Simulation summary

| Formula | Symmetry | System | expt. | Method | Remark | Result |
|---|---|---|---|---|---|---|
| Ba3TiO5 | I4/mcm | (100) face | - | DFT-r2SCAN | - | surface formation energy 0.68 J/m^2 |
| CuGa2O2(AsO4) | C2/c | (021) face | - | DFT-r2SCAN | may be polar | surface formation energy 0.94 J/m^2 |
| TaFe2Cu3 | P6/mmm | - | - | DFT-PBEsol | - | volume 12.6 Å^3/atom |
| RbSbO3 | Pn-3 | - | - | r²SCAN+rVV10 | - | shear modulus 56 GPa; elastic modulus 141 GPa |
| Sr3(AsO4)2 | R-3m | - | - | DFT-r2SCAN | - | net magnetic moment μ 0.00 μB/atom |
| Be8BCl3F16 | P2 | - | - | r²SCAN+rVV10 | - | stabilisation energy of the self-trapped hole relative to the delocalised hole 0.66 eV; self-trapped hole (STH) level above Ev 2.06 eV |
| HgZnBe2Te4 | P2221 | interstitial H | - | r²SCAN+rVV10, against HSE06's band edges | - | donor transition level below the conduction band minimum 1.26 eV; acceptor level above the VBM 0.85 eV; ionisation energy of the defect's deepest level with respect to the closer band edge 0.85 eV; E_f(H_i⁺, EF = E_VBM) 1.21 eV |
| HfO2 | R-3 | - | HfO2 (phase not stated): formation enthalpy -1118 kJ/mol, or -3.862 eV/atom (298 K) | SCAN | - | formation energy from the elements -3.63 eV/atom |
| CsBiWO6 | Imma | - | - | r²SCAN+U | - | volume 16.4 Å^3/atom |
| Ca2CdO3 | P-3m1 | substitutional F impurity at the O site (FO) | - | the study of a defect in HSE06 (with r²SCAN+rVV10's lattice and size correction) | - | EC − ED for F (HSE06) 0.03 eV; acceptor transition level of the defect above the valence band maximum (HSE06) 3.95 eV; distance of the deepest charge transition level from the closer band edge, calculated with HSE06 0.03 eV |
| Mg2Si5N8 | Cc | - | - | DFT-HSE06 | - | calculated lowest direct bandgap 4.78 eV; crystallographic density Dx 2.98 g/cm³; decomposition energy (negative if stable) 52 meV atom⁻¹ |
| GaSbTe | Pnma | (100) surface | - | DFT-r2SCAN | - | surface formation energy 0.37 J/m^2 |
| GaTiO3 | P1 | - | - | r²SCAN+U | - | volume 10.3 Å^3/atom |
| CdGa2O4 spinel | - | - | band gap 3.5 eV (powder, diffuse reflectance) | DFT-HSE06 | - | calculated lowest direct bandgap 3.50 eV |
| V3N2 | R-3c | - | - | DFT-r2SCAN | - | shear modulus 137 GPa; elastic modulus 357 GPa |
| LaPtIn2 | Cmcm | neutral In vacancy | - | DFT-r2SCAN | - | M_tot(with vacancy) − M_tot(pristine) 0.00 Bohr magnetons |
| Mo3CrC4 | P-6m2 | neutral C vacancy | - | r²SCAN with the RPA's correction | - | V_C formation energy (RPA-corrected) 1.50 eV |
| monoclinic Cu2SiS3 | Cc | (010) face, slab: large | - | the study of adsorption in HSE06+D4 (starting from r²SCAN's structures) | - | adsorption energy of hydrogen from HSE06 with the D4 dispersion correction -0.81 eV |
| MgMo3Se4 | P1 | - | - | DFT-HSE06 | - | calculated bandgap 1.77 eV |
| Mo3Se3I | R-3 | - | - | DFT-r2SCAN | - | incompressibility 43 GPa |
| Ca3Pr4C2Br10 | C2/m | - | - | r²SCAN+rVV10 | 4f moments left out | net magnetic moment μ 0.00 μB/atom |
| Li12Mg5Zn4S15 | Imm2 | (101) face, alternative termination | - | DFT-r2SCAN | may be polar | surface formation energy 0.61 J/m^2 |
| Al5As3Se3 | Pmc21 | - | - | r²SCAN+rVV10 | - | formation energy from the elements -0.77 eV/atom |
| TiW2Au | P4/nmm | - | - | DFT-r2SCAN | - | formation energy from the elements -0.21 eV/atom |